Simulation summary

Compound & Space group & System & Method & Remark & Result & lab value \\
\hline
hexagonal MnFrBr$_{3}$ & #194 & - & r2SCAN meta-GGA & not the ground state & theoretical bandgap 2.34 eV & - \\
orthorhombic Pd$_{4}$Hf$_{3}$Si$_{4}$ & #71 & - & DFT (PBEsol) & - & near-Fermi-level density of states (DOS, window half-width ≈ 0.4 eV) 0.333 states/eV per atom & - \\
rhombohedral Sn$_{3}$Ge$_{11}$ & #160 & - & r2SCAN meta-GGA & - & a-axis lattice constant 4.157 angstrom; unit cell dimension c 71.34 angstrom & - \\
rhombohedral IrBa$_{4}$O$_{6}$ & #167 & antimony substituting for iridium, substitution level 1/4 & r2SCAN meta-GGA & - & net spin magnetization integrated over the cell 2 μ_B; max. atomic spin moment m$_{s}$ 0.733 μ_B & - \\
monoclinic Zr$_{3}$O$_{2}$Se$_{3}$Te & #8 & - & r2SCAN+D3(BJ) & - & formation energy -2.05 eV atom⁻¹ & - \\
orthorhombic Mo$_{4}$W$_{3}$Ta & #47 & neutral molybdenum vacancy (next to 8 W), supercell of 32 atoms & r2SCAN meta-GGA & - & mean radial displacement of the defect's first coordination shell (positive outward) -0.027 angstrom; maximum host-atom displacement 0.039 angstrom & - \\
monoclinic calcium aluminum silicon nitride & #4 & - & MN15-L & - & theoretical largest energy gap near the Fermi level 3.884 eV; theoretical E$_{LUMO}$ − E$_{HOMO}$ 3.884 eV & CaAlSiN3 (orthorhombic, Cmc21): band gap = 4.91 eV \\
cubic Rh$_{3}$Nb & #221 & platinum substituting for rhodium, doped with 8.33% platinum & LDA (VWN) & - & near-Fermi-level density of states (DOS, window half-width ≈ 0.4 eV) 0.620 states/eV per atom & - \\
Ruddlesden-Popper Ba2SnO4 & I4/mmm & - & HSE06 hybrid DFT & - & volume 16.4 A^3/atom & volume = 16.17 Å³/atom (diffraction) \\
LaScPd2 & P4/mmm & (110) surface, 4.8 Å film & HSE06 hybrid DFT & doubtful: it includes the strain energy of another functional's geometry & surface formation energy 0.81 J/m^2 & - \\
tetragonal BiSc$_{3}$Te$_{2}$ & #139 & (110)-oriented surface, 11.7 Å thick & HSE06 hybrid DFT & doubtful: it includes the strain energy of another functional's geometry & surface formation energy 0.30 J/m^2 & - \\
TiMnTe8 & P422 & - & HISS & doubtful: it relaxed to a cell whose proportions differ from the given one's by over 8% & volume 30.4 A^3/atom & - \\